DFT (r2SCAN) gives CaBr2 [C2/c] a high-frequency relative permittivity of 2.81, a lowest optical phonon frequency at Γ of 29 cm-1 and a highest Γ-point phonon frequency including LO–TO splitting of 250 cm-1.
HSE06+D3 predicts that Li2ThN2 [P-3m1] has a magnetic moment of 0.00 μ_B/atom.
DFT (r2SCAN) gives MnTaAsO2 [Cmcm] a V/N of 15.1 Å3/atom.
DFT (r2SCAN) gives Ta2Co2NiSi [Cmcm] a formation energy from the elements of -0.43 eV per atom.
r2SCAN+U predicts that LiNi2O2F [P4/nmm] has a magnetic moment of 0.00 μ_B/atom.
r2SCAN+U predicts that CoMnF8 [Imm2] (element: Li) has an average binding energy E_b of Li in the voids of the host lattice of 6.87 eV per atom, an average lithium insertion voltage of 6.87 V, a volume expansion upon Li insertion of 10.9 %, a number of Li atoms inserted per formula unit of 1 and an energy of the Li-filled structure relative to competing phases of 35 meV per atom.
In the lab, Sb (amorphous, IV, explosive) shows a formation enthalpy of 2.54 kcal/mol (298 K, relative to crystalline Sb III). DFT (PBE) gives Sb [I4/mcm] a formation energy from the elements of 0.14 eV per atom.
In experiments on BaNbO2N (alloy, Pm-3m), the band gap is 1.79 eV (diffuse reflectance). hybrid DFT (HSE06) gives BaNbO2N [Pmc21] a calculated electronic band gap of 2.78 eV.
r2SCAN+rVV10 predicts that Ga3IrSe3 [Cm] has a bulk elastic modulus of 95 GPa.
DFT (PBEsol) predicts that CaReO3 [Pnma] has a maximum magnetic moment on an individual atom of 0.87 μB, a J_s of 0.00 T and a min(E_non-FM) − E_FM of -109 meV per magnetic atom.
DFT (r2SCAN) gives Hf2CoGa8 [P4/mmm] a V/N of 16.1 Å3/atom.
In the lab, Cd3As2 (tetragonal, I41/acd) shows a formation enthalpy of -41.84 kJ/mol, or -0.08673 eV/atom (298 K). r2SCAN+rVV10 predicts that Cd3As2 [P42/nmc] has a formation energy from the elements of -0.13 eV per atom.
r2SCAN+rVV10 gives Zn(OH)2·H2O [Pna21] a V/N of 8.1 Å3/atom.
As measured, PtSb2 (Pa-3) has a band gap of 0.1 eV (indirect, approximate, optical absorption). hybrid DFT (HSE06) predicts that pyrite-type PtSb2 has a calculated electronic band gap of 0.05 eV.
DFT (PBE) predicts that LaMgIO6 [P-31c] has a formation energy from the elements of -1.82 eV per atom.
r2SCAN+U predicts that NiMnF4 [C2/m] has a crystal density of 4.69 g/cc.